1. CoAgLiF6 (space group No. 15): r2SCAN magnetic moment per atom 0.00 μ_B/atom
2. EuPdPt (space group Cmcm): r2SCAN magnetic moment per atom 2.33 μ_B/atom
3. triclinic CaGe2O5: G0W0 from r2SCAN, before the exciton calculated G0W0 band gap without excitonic effects 5.47 eV
4. Li3SbO4 (space group C2/c): r2SCAN modulus of rigidity 52.6 GPa, Young's modulus E 129 GPa
5. CoNiAc2O6 (space group No. 12), transition: Curie: r2SCAN linear response, Monte Carlo Curie temperature from linear response 271 K
6. BaBOF3 (space group No. 14): r2SCAN cell volume per atom 12.9 Å³ per atom; vs experiment: volume = 12.93 Å³/atom (296 K, diffraction)
7. PdSbTe (space group P213): r2SCAN+rVV10 cell volume per atom 23.7 Å³ per atom; vs experiment: volume = 23.27 Å³/atom (diffraction)
8. cubic magnesium metasilicate perovskite: r2SCAN D_calc 3.93 g/cm³; vs experiment: MgSiO3 (enstatite, Pbca): density = 3.25 g/cm³
9. lithium thioindate (space group No. 6): a fit to the RPA's screening (on r2SCAN's bands) inverse screening radius 1.19 Å⁻¹
10. ZrScN2 (space group No. 123): PET-OMAD thermal pressure coefficient at 300 K from a machine-learning potential 3.88 MPa/K
11. CoMnTi2 (space group No. 225): r2SCAN largest atomic magnetic moment 0.81 Bohr magnetons, μ_0M_s 0.00 T, magnitude of the spin polarisation P at the Fermi energy 0.0 %, energy advantage of parallel spin alignment over the best alternative arrangement -21 meV per magnetic atom
12. FeCuCa2O4 (space group No. 74): r2SCAN+rVV10 magnetic moment per atom 0.00 μ_B/atom
13. vanadium pentoxide (space group No. 9): r2SCAN E_f -2.43 eV atom⁻¹; vs experiment: V2O5 (Pmmn): formation enthalpy = -1551 kJ/mol (powder, 298 K, standard enthalpy quoted from the CRC Handbook)
14. Ni3B (space group Pnma): r2SCAN mismatch between the occupied parts of the Ni d band and the copper d band 0.93 eV
15. NbS2Br2 (space group No. 12): r2SCAN+rVV10 E_exf 14.4 meV Å⁻², IP of the freestanding monolayer 5.89 eV, areal magnetization of an isolated monolayer 0 μB per nm², calculated offset of the lowest direct gap above the band gap Eg in a free-standing single layer 0.02 eV, calculated band gap shift of the free-standing single layer relative to the bulk 0.26 eV
16. FeVO(PO4) (space group C2/c): PBE+U E_f -2.35 eV atom⁻¹
17. C14 zirconium dialuminide: PBEsol, Reuss's bound at 300 K PBEsol-calculated K_Reuss at 300 K 115.4 GPa
18. PbNi2Sb (space group No. 187): r2SCAN D_calc 10.37 g/cm³, decomposition energy (negative if stable) 25 meV/atom, E_coh per atom 3.77 eV atom⁻¹, electronic DOS g(EF) 0.59 per eV per atom
19. Ge2SeS (space group P21/m): r2SCAN cell volume per atom 23.0 Å³ per atom
20. Li2Hf3Os2In2 (space group I4/mmm): r2SCAN magnetic moment per atom 0.00 μ_B/atom
21. Hg15Mn2O3 (space group No. 1): r2SCAN E_f -0.47 eV atom⁻¹
22. CrMnLiCl6 (space group No. 146): PBE D_calc 2.75 g/cm³, decomposition energy (negative if stable) 37 meV/atom, E_coh per atom 3.30 eV atom⁻¹
23. ZnCo2Nb (space group No. 225): r2SCAN+rVV10 cell volume per atom 12.9 Å³ per atom
24. K2O (space group Fd-3m): HSE06 E_f -0.88 eV atom⁻¹; vs experiment: K2O (Fm-3m): formation enthalpy = -363.3 kJ/mol (298 K, Kubaschewski thermochemical tables)